PbSnSSe (P2/m); DFT-PBEsol; volume: 26.0 Å³/atom
Ti3Ir3GeSi2 (P-6), biaxial ε∥ = -2%, (0001) plane; PET-OMAD-S (machine-learned potential); volume: 14.1 Å³/atom
SnPtSe4 (P-3m1); PBE+D3(BJ); volume: 22.5 Å³/atom
OsRhAl2 (Fm-3m); DFT-PBEsol; volume: 13.3 Å³/atom
zinc silicon nitride (R3m); vdW-DF-cx; volume: 10.5 Å³/atom
PbHg3SeTe3 (P4/mmm), at 4.5 GPa; PET-OMAD-S (machine-learned potential); volume: 25.7 Å³/atom
ordered W0.25Mo0.75S1.5Se0.5 (Cm); GFN1-xTB (tight binding) (remark: doubtful: it relaxed to a cell whose proportions differ from the given one's by over 8%); volume: 18.1 Å³/atom
HfO2 (Pca21), +2% uniaxial strain along [100]; PET-MAD-S 1.6 (machine-learned potential); volume: 11.3 Å³/atom; vs experiment: unstrained HfO2 (P21/c): volume 11.53 Å³/atom (diffraction)
Ba3Ti2O7 (Fmm2), -1% biaxial strain in the (001) plane; rigid-ion Morse (force field) (remark: doubtful); volume: 14.1 Å³/atom
Ba3ZrTi2O9 (P4/mmm), biaxial ε∥ = -3%, (100) plane; DFT-PBEsol; volume: 12.7 Å³/atom
MoZrN2 (P63/mmc); MACE-MPA-0 (machine-learned potential); volume: 11.1 Å³/atom
Gd4Pd4Ga2Si (C2/c); PBE+U; volume: 20.7 Å³/atom